DFT results

| crystal | space group | system | functional | remark | result | experiment |
|---|---|---|---|---|---|---|
| trigonal Sr$_{2}$BaO$_{3}$ | P$\bar{3}$m1 | - | PBEsol | - | static dielectric constant 29.9 | - |
| epsilon-InSe | - | +1.6% uniaxial strain along [0001] | LDA | without LO-TO splitting | highest phonon wavenumber at q = 0 (without LO–TO splitting) 231 cm^-1 | unstrained InSe (P-6m2): highest zone-centre phonon 226 cm⁻¹ (Raman scattering) |
| ScZrBi | P4/nmm | - | PBEsol | - | length of lattice vector a 4.225 Å; lattice parameter c 7.935 Å; mass density 8.094 g/cm3; average nearest-neighbor distance 2.980 Å | - |
| Al4As2PSb | I-4 | - | HISS+SOC | - | electron effective mass 0.28 m₀ | - |
| tetragonal NiFe$_{5}$ | P4/mmm | +3% uniaxial strain along [001], other dimensions held | LDA+SOC | not the ground state | net spin moment 2.10 Bohr magnetons per atom | - |
| monoclinic NiNaO$_{2}$ | P2$_{1}$/c | - | HSE06 | - | max. atomic spin moment m$_{s}$ 0.894 μ_B | NiNaO2 (monoclinic Jahn-Teller distorted layered structure, C2/m): ordered moment 1 μB (powder, for Ni, neutron diffraction) |
| GaBP2 | P3m1 | -1% uniaxial strain along [1-100] | HSE06 | - | calculated electronic band gap 0.91 eV | - |
| orthorhombic MgCu$_{2}$SiS$_{2}$Te$_{2}$ | Fmm2 | - | PBEsol | - | atomic volume 22.2 Å³/atom | - |
| TiO2 | Pna21 | -1% uniaxial strain along [010] | PBEsol | - | static dielectric constant 7.2 | unstrained TiO2 (phase not stated): static permittivity 85 (at 1 MHz) |
| trigonal VSeTe | P3m1 | - | optB88-vdW | - | DOS within ~0.2 eV of E$_{F}$ 0.823 states/eV per atom; avg. Fermi velocity v$_{F}$ 1.785 10⁵ m/s; degree of spin polarisation around E$_{F}$ 50.41 %; max. atomic spin moment m$_{s}$ 1.096 μ_B | - |
| HfSe3 | P21/m | +1.5% shear strain between [100] and [010] | LDA | - | calculated lowest direct bandgap 0.500 eV | - |
| tetragonal MoTa$_{5}$ | P4/mmm | - | HSE06 | - | DOS within ~0.2 eV of E$_{F}$ 0.924 states/eV per atom | - |
| tetragonal Pd$_{2}$PtHf | P4/mmm | - | r²SCAN | - | length of lattice vector a 3.966 Å; lattice parameter c 4.028 Å; mass density 15.37 g/cm3; average nearest-neighbor distance 2.805 Å | - |
| tetragonal Al$_{2}$ZnSe$_{4}$ | I$\bar{4}$2m | - | HSE06 | - | calculated electronic band gap 3.06 eV | Al2ZnSe4 (I-4): band gap 3.5 eV (single crystal, 298 K) |
| cubic SnCoMn$_{2}$ | F$\bar{4}$3m | +1.2% uniaxial strain along [111] | HSE03 | - | DOS within ~0.2 eV of E$_{F}$ 0.523 states/eV per atom; degree of spin polarisation around E$_{F}$ -49.94 %; max. atomic spin moment m$_{s}$ 4.045 μ_B; E(ε) − E(0) 1.095 meV atom⁻¹; uniaxial stress (tension positive) 1.601 GPa | - |
| KRhTe2 | P-3m1 | - | GW (G0W0@r2SCAN) | - | calculated electronic band gap 1.30 eV | - |